DFT results

- ordered PdSe<sub>0.75</sub>S<sub>1.25</sub> (R3), -0.8% biaxial strain in the (0001) plane: PET-OMAD-S (machine-learned potential) mean atomic volume 17.6 Å³/atom
- Ga<sub>3</sub>Al<sub>2</sub>BN<sub>6</sub> (Cm), at 4 GPa: SevenNet-0 (machine-learned potential) mean atomic volume 10.1 Å³/atom
- Hf2TiRuN4 (Pmmm), at 6 GPa: LDA mean atomic volume 10.2 Å³/atom
- HfNbFe<sub>4</sub> (F-43m): SevenNet-0 (machine-learned potential) mean atomic volume 13.8 Å³/atom
- 1T-WS<sub>2</sub>: LDA mean atomic volume 16.7 Å³/atom; vs measured: WS2 (R3m): volume = 17.74 Å³/atom (diffraction)
- SrTi<sub>3</sub>O<sub>6</sub> (P4/mmm): PBEsol+U mean atomic volume 11.8 Å³/atom
- ordered In<sub>0.5</sub>Al<sub>0.5</sub>N (P3m1), P3m1 order with 38% unlike pairs: PET-OMat-S (machine-learned potential) mean atomic volume 13.3 Å³/atom
- Cd<sub>3</sub>S<sub>2</sub>Te (I-4m2): PET-OMAD-S (machine-learned potential) mean atomic volume 27.6 Å³/atom